Calculated properties

Formula	Symmetry	System	Method	Remark	Result	experimental value
nickel metasilicate	R-3, no. 148	-2.25% strain along the [0001] axis, no transverse cell relaxation	PBEsol	-	lowest zone-center optical phonon frequency (negative if imaginary) 214.3 cm⁻¹	-
PbTi2O5	C2, no. 5	cell parameters taken from BaTi2O5	r2SCAN	-	lowest zone-center optical phonon frequency (negative if imaginary) -45.31 cm⁻¹	-
ordered MgZn0.5Cd0.5HfO4	Imm2, no. 44	-	PBEsol	-	lowest zone-center optical phonon frequency (negative if imaginary) 71.27 cm⁻¹; mean electronic dielectric constant ε∞ 4.161; orientationally averaged refractive index in the long-wavelength limit 2.040	-
TiNbN	P4/nmm, no. 129	-	HSE06	-	lowest zone-center optical phonon frequency (negative if imaginary) 129.9 cm⁻¹	-
YRu2Ge2	I4/mmm, no. 139	cell parameters taken from CaRu2Ge2	HSE06	-	lowest zone-center optical phonon frequency (negative if imaginary) 105.0 cm⁻¹	-
Li2InGaTe4	I-4	-	PET-OMat-S (machine-learned potential)	-	lowest zone-center optical phonon frequency (negative if imaginary) 44.73 cm⁻¹	-
Ta5In3	Cmmm, no. 65	-	PET-OMat-S (machine-learned potential)	-	lowest zone-center optical phonon frequency (negative if imaginary) 83.61 cm⁻¹	-
TlRbSe	F-43m, no. 216	-	PBEsol	-	lowest zone-center optical phonon frequency (negative if imaginary) 63.04 cm⁻¹; mean electronic dielectric constant ε∞ 5.931; orientationally averaged refractive index in the long-wavelength limit 2.435; refractive index difference ne − no 0.000	-
CsSnGaF6	P1, no. 1	-3.6% strain along the [001] axis, no transverse cell relaxation	CAM-B3LYP	doubtful: this method may have relaxed the cell to another structure than the given one	lowest zone-center optical phonon frequency (negative if imaginary) 21.82 cm⁻¹	-
AgCuCdPbSe4	I-4, no. 82	-	PET-OMat-S (machine-learned potential)	metallic, and in good metals electrons carry most of the heat; the lattice part leaves out scattering by electrons, so may be too high	lowest zone-center optical phonon frequency (negative if imaginary) 35.98 cm⁻¹; lattice thermal conductivity at room temperature, averaged over x, y and z 2.089 W/mK; basal-plane (⊥ c) lattice thermal conductivity at room temperature 2.220 W/mK; c-axis phonon thermal conductivity κph at room temperature 1.827 W/mK; κl,avg (300 K, no isotope scattering) 2.096 W/mK	-
MgBeZn2Te4	R3m, no. 160	(10-10) plane strained biaxially by -2.4%, remaining dimensions unchanged	r2SCAN	-	lowest zone-center optical phonon frequency (negative if imaginary) 31.37 cm⁻¹	-
TaAu6Al	P4/mmm, no. 123	-	HSE06	-	lowest zone-center optical phonon frequency (negative if imaginary) -45.51 cm⁻¹	-
ordered Rb0.5K0.5LiSe	P4mm, no. 99	(110) plane strained biaxially by +3%, remaining dimensions unchanged	LDA	-	lowest zone-center optical phonon frequency (negative if imaginary) 72.36 cm⁻¹; mean electronic dielectric constant ε∞ 4.214; orientationally averaged refractive index in the long-wavelength limit 2.053	-
Na7SbO6	R3, no. 146	-	r2SCAN+D3(BJ)-ATM	-	lowest zone-center optical phonon frequency (negative if imaginary) 77.74 cm⁻¹; mean electronic dielectric constant ε∞ 2.887; orientationally averaged refractive index in the long-wavelength limit 1.699; refractive index difference ne − no -0.012	-
KIrS2	R3m, no. 160	-	PBEsol+SOC	-	lowest zone-center optical phonon frequency (negative if imaginary) 104.5 cm⁻¹	-
Sc3As2S	P-3m1, no. 164	under biaxial strain of +1.2% in the (0001) plane	PBEsol	-	lowest zone-center optical phonon frequency (negative if imaginary) 121.0 cm⁻¹	-
ordered BaMg0.25Zn0.75Ge	I-42m, no. 121	-	HSE06	-	lowest zone-center optical phonon frequency (negative if imaginary) 63.68 cm⁻¹	-
NbOsSb	F-43m, no. 216	-	MACE-MPA-0 (machine-learned potential)	-	lowest zone-center optical phonon frequency (negative if imaginary) 163.4 cm⁻¹	-
Te2Se	R3m, no. 160	at a pressure of 1.5 GPa	PET-MAD-S 1.6+D3(BJ) (machine-learned potential)	-	lowest zone-center optical phonon frequency (negative if imaginary) 84.47 cm⁻¹; lattice thermal conductivity at room temperature, averaged over x, y and z 2.872 W/mK; basal-plane (⊥ c) lattice thermal conductivity at room temperature 3.535 W/mK; c-axis phonon thermal conductivity κph at room temperature 1.547 W/mK; κl,avg (300 K, no isotope scattering) 2.896 W/mK	-
Hf3Ge3N8	R-3m, no. 166	under biaxial strain of +3% in the (11-20) plane	PBEsol	-	lowest zone-center optical phonon frequency (negative if imaginary) 19.87 cm⁻¹; mean electronic dielectric constant ε∞ 9.058; orientationally averaged refractive index in the long-wavelength limit 3.010	-
Zn4Si	I-42m	-	r2SCAN	-	lowest zone-center optical phonon frequency (negative if imaginary) -51.61 cm⁻¹	-
N2H8AtCl	F-43m, no. 216	-	PBEsol	-	lowest zone-center optical phonon frequency (negative if imaginary) 65.29 cm⁻¹; mean electronic dielectric constant ε∞ 3.429; orientationally averaged refractive index in the long-wavelength limit 1.852; refractive index difference ne − no 0.000	-
AuAg3	I4/mmm, no. 139	under biaxial strain of -3% in the (001) plane	PBEsol	-	lowest zone-center optical phonon frequency (negative if imaginary) 94.16 cm⁻¹	-
MgHg2Zn3S6	P3m1, no. 156	-	r2SCAN	-	lowest zone-center optical phonon frequency (negative if imaginary) 20.49 cm⁻¹	-
ordered Cd0.4Hg0.6Te	R3m, no. 160	-	r2SCAN	-	lowest zone-center optical phonon frequency (negative if imaginary) 16.35 cm⁻¹; lattice thermal conductivity at room temperature, averaged over x, y and z 1.182 W/mK; basal-plane (⊥ c) lattice thermal conductivity at room temperature 1.304 W/mK; κl,avg (300 K, no isotope scattering) 1.187 W/mK	Cd0.4Hg0.6Te (alloy, F-43m): thermal conductivity 0.924 W/(m K) (298 K, laser flash)
ordered In0.4Ga0.6As0.2Sb0.8	Imm2, no. 44	-	PBEsol	-	lowest zone-center optical phonon frequency (negative if imaginary) 35.43 cm⁻¹; lattice thermal conductivity at room temperature, averaged over x, y and z 9.547 W/mK; κl,avg (300 K, no isotope scattering) 9.623 W/mK	-
ZrTiTa4Mo6	C2/m	-	PET-OMat-S (machine-learned potential)	-	lowest zone-center optical phonon frequency (negative if imaginary) 102.3 cm⁻¹	-
lithium azide	I4/mcm, no. 140	-	r2SCAN	doubtful: two programs disagree under PBEsol	lowest zone-center optical phonon frequency (negative if imaginary) -122.5 cm⁻¹	-
ScSe	P63/mmc	-	r2SCAN	-	lowest zone-center optical phonon frequency (negative if imaginary) 159.5 cm⁻¹	-
SrZn2GaSi	I4mm, no. 107	-	PET-OMat-S (machine-learned potential)	-	lowest zone-center optical phonon frequency (negative if imaginary) 72.27 cm⁻¹	-
Rb3ClBr2	P-3m1, no. 164	-	PBEsol	-	lowest zone-center optical phonon frequency (negative if imaginary) 47.18 cm⁻¹; mean electronic dielectric constant ε∞ 2.529; orientationally averaged refractive index in the long-wavelength limit 1.590; refractive index difference ne − no -0.001	-
Bi2Ti4O11	C2/m	+1% uniaxial strain along [010]	r2SCAN	-	lowest zone-center optical phonon frequency (negative if imaginary) -61.16 cm⁻¹	-